K2Cu2TiS4 (P42/mcm): theory against experiment

Band gap: calculated: DFT-r2SCAN 1.83 eV; DFT-PBE 1.65 eV; DFT-HSE06 2.62 eV; r2SCAN+rVV10 1.79 eV; HSEsol 2.54 eV; TASK 2.19 eV | lab: 2.04 eV (optical absorption)